Computed values

- WMoS4 [Cm], freestanding sheet, 1 layer: HSE06@PBE ionization potential (IP) 6.01 eV
- HfTiS4(010) surface [Pc], 18.6 Å film: PBE ionization potential (IP) 6.01 eV
- BiSbSe2Te [R3m], freestanding sheet, 1 layer: PBE ionization potential (IP) 5.57 eV
- Ga3Al2As4Sb(010) surface [Imm2], 8.3 Å film: PBE0 ionization potential (IP) 5.58 eV
- GeSiO4(110) surface [C222_1], 10.2 Å film: HSE06@PBE ionization potential (IP) 9.73 eV
- Li2VO3 [Cc], (010) surface, 8.5 Å film: PBE+U ionization potential (IP) 5.05 eV
- ScAlO3 [R3c], (11-20) surface, 7.7 Å film: PBEsol ionization potential (IP) 6.58 eV
- GeBi2Te4, sheet, under +3% of biaxial strain in its plane: HSE06@PBE (remark: doubtful: the step to a band edge, which was taken from another method's bands, may not hold here) ionization potential (IP) 4.99 eV
- GaAlP2(11-20) surface [R3m], 3.9 Å film: RPBE ionization potential (IP) 5.68 eV
- InGaAlAs3, (100)-cut slab, about 8 Å thick ({100} on the underlying tetragonal axes): HSE06@PBE ionization potential (IP) 5.36 eV
- BaSrO2(110) surface [P4/mmm], 5.4 Å film: revPBE ionization potential (IP) 2.18 eV
- 1T-HfSe2 [P-3m1], sheet, 1 layer: PBE ionization potential (IP) 5.47 eV
- InAlN2(11-20) surface [P3m1], 8.3 Å film: HSE06@PBE ionization potential (IP) 5.99 eV
- Sc2Te3 [R-3m], sheet, 3 layers: LDA ionization potential (IP) 5.38 eV
- zirconium titanate (ZrTiO4) [C2/m], (110) slab, 7.4 Å film: LDA ionization potential (IP) 7.31 eV
- Pt2Se3Te, freestanding sheet: SCAN (remark: doubtful) ionization potential (IP) 4.70 eV
- AgCuBr2(11-20) surface [R3m], 8.4 Å film: HSEsol ionization potential (IP) 6.43 eV
- CsRbCu2O4(010) surface [Amm2], 5.1 Å film: PBEsol ionization potential (IP) 2.96 eV
- BeZn2S3 [P3m1], (11-20) surface, 7.3 Å film: rSCAN ionization potential (IP) 6.54 eV
- WMoS2Se2 [Cm], freestanding sheet, 2 layers: PBE+D3(BJ) (remark: doubtful) ionization potential (IP) 5.14 eV
- CsNaAu2(110) surface [P4/mmm], 5.6 Å film: PBEsol ionization potential (IP) 3.08 eV
- table salt (NaCl), (001) slab, 5.6 Å film: PBE ionization potential (IP) 6.83 eV; vs experiment: NaCl (Fm-3m): ionisation energy = 8.54 eV (photoelectric threshold)
- h-magnesia(11-20) surface, 8.8 Å film: PBEsol ionization potential (IP) 5.34 eV; vs experiment: MgO (Fm-3m): ionisation energy = 6.7 eV (MIES)
- PbMnCl2I2 [P2/m], freestanding sheet, 1 layer: HSE06 ionization potential (IP) 6.81 eV
- wurtzite cadmium(II) sulfide(11-20) surface [P6_3mc], 8.3 Å film: HSE06@PBE ionization potential (IP) 6.78 eV; vs experiment: CdS (P63mc): ionisation energy = 7.21 eV
- rhombohedral Sb2Se3 [R-3m], sheet, 3 layers: PBE+D3(BJ) ionization potential (IP) 5.08 eV; vs experiment: Sb2Se3 (orthorhombic, Pbnm setting, Pnma): ionisation energy = 5.13 eV ((100) face, XPS valence band edge and secondary electron cut-off)
- Rh2S3, (0001) film, about 8 Å thick: rSCAN ionization potential (IP) 5.33 eV
- Bi2S2Se, freestanding sheet: PBEsol+D3(BJ) (remark: doubtful) ionization potential (IP) 6.04 eV
- 3R-WS2 [R3m], sheet, 5 layers: r2SCAN+D3(BJ) (remark: doubtful) ionization potential (IP) 5.12 eV; vs experiment: WS2 (R3m): ionisation energy = 5.74 eV (film, 1 layer)
- Cu2InAlO4(11-20) surface [R-3m], 6.1 Å film: r2SCAN ionization potential (IP) 4.62 eV
- HgZnS2(11-20) surface [P3m1], 5.9 Å film: PBE ionization potential (IP) 5.98 eV
- Bi2Te2S [R3m], sheet, 2 layers: HSE06@PBE (remark: doubtful) ionization potential (IP) 4.85 eV